Computed values

HSE03 gives the (101̄0) face of Pd₆Cu₂Ge (space group P6̄2m) (18.8 Å thick film) a theoretical band gap E_g of 0.0 eV.
HSE03 predicts that the (1 0 0) face of Ta₆Nb (space group C2/m) (5.1 Å thick film) has a theoretical band gap E_g of 0.0 eV.
hybrid DFT (HSE06) gives the (1 1 0) face of V₃SiC (space group Cmcm) (11.5 Å thick film) a theoretical band gap E_g of 0.0 eV.
DFT-PBEsol gives ordered Cu₂Zn₀.₅Cd₀.₅GeSSe₃ (space group Cm) a theoretical band gap E_g of 0.0 eV.
DFT (r2SCAN) gives the (1 0 1) face of Ca₅Zn₄Ga (space group P4/mmm) (10.6 Å thick film) a theoretical band gap E_g of 0.0 eV.
DFT (r2SCAN) gives MgRuCo2C (space group P4/mmm) a theoretical band gap E_g of 0.0 eV.
hybrid DFT (HSE06) predicts that the (101̄0) face of strontium telluride (SrTe) (space group P6₃/mmc) (15.9 Å thick film) has a theoretical band gap E_g of 2.6 eV. Experiment gives bulk SrTe (Fm-3m) a smallest direct gap of 3.6 eV (optical spectroscopy).
HSEsol predicts that the (101̄0) face of TiNi₂Si₆ (space group P3̄m1) (12.8 Å thick film) has a theoretical band gap E_g of 0.0 eV.
WC gives CsBr2 (space group C2/m) a theoretical band gap E_g of 2.3 eV.
hybrid DFT (HSE06) gives the (0 0 1) face of V₃Mo (space group Cmcm) (4.3 Å thick film) a theoretical band gap E_g of 0.0 eV.
HISS gives a film with its surfaces parallel to the (001) planes of WCr (around 12 angstroms thick, outermost tungsten swapped out for tantalum) a theoretical band gap E_g of 0.0 eV.
mBEEF predicts that the (112̄0) face of Hf₆AlN (space group R3̄) (4.1 Å thick film) has a theoretical band gap E_g of 0.0 eV.
MS-PBEl predicts that TiPt3CuAg (space group Pm) has a theoretical band gap E_g of 0.0 eV.
HSE12 predicts that the (010) surface of Sc2TiRu3Si3 (space group Amm2) (11.6 Å film) has a theoretical band gap E_g of 0.0 eV.
DFT (LDA) predicts that the (1 0 0) face of Na₂CdSiSe₄ (space group I4̄2m) (11.2 Å thick film) has a theoretical band gap E_g of 1.8 eV.
PBEsol+DMFT predicts that the (1 1 0) face of ScTiCu₄Al₂ (space group I4₁/amd) (4.3 Å thick film) has a theoretical band gap E_g of 0.0 eV.
HSE06@PBE predicts that bulk Janus 2H-MoSSe has a theoretical band gap E_g of 1.2 eV. As measured, MoSSe (P3m1) has an optical gap of 1.78 eV (film, 1 layer, 0 K, photoluminescence of the neutral exciton).
hybrid DFT (HSE06) predicts that the (1 1 0) face of Ru₄Ir₄Ni (space group I4/mmm) (11.3 Å thick film) has a theoretical band gap E_g of 0.0 eV.
r2SCAN+rVV10 gives the (1 0 0) face of Sr₂MnO₃Cl (space group P4/nmm) (7.7 Å thick film) a theoretical band gap E_g of 0.5 eV.
rMS-RPBEl predicts that La₃AuZn₂ (space group P4/mmm) has a theoretical band gap E_g of 0.0 eV.
hybrid DFT (HSE06) gives Al2S2Se (space group I41md) a theoretical band gap E_g of 3.9 eV.
DFT-PBEsol gives Mg₃IrAu₂ (space group P4/mmm) a theoretical band gap E_g of 0.0 eV.
HISS gives the (101̄0) face of BaZn (space group P6₃/mmc) (12.0 Å thick film) a theoretical band gap E_g of 0.0 eV.
TASK gives the (112̄0) face of ordered LiBa₀.₅Sr₀.₅Sb (space group P3̄m1) (7.2 Å thick film) a theoretical band gap E_g of 2.1 eV.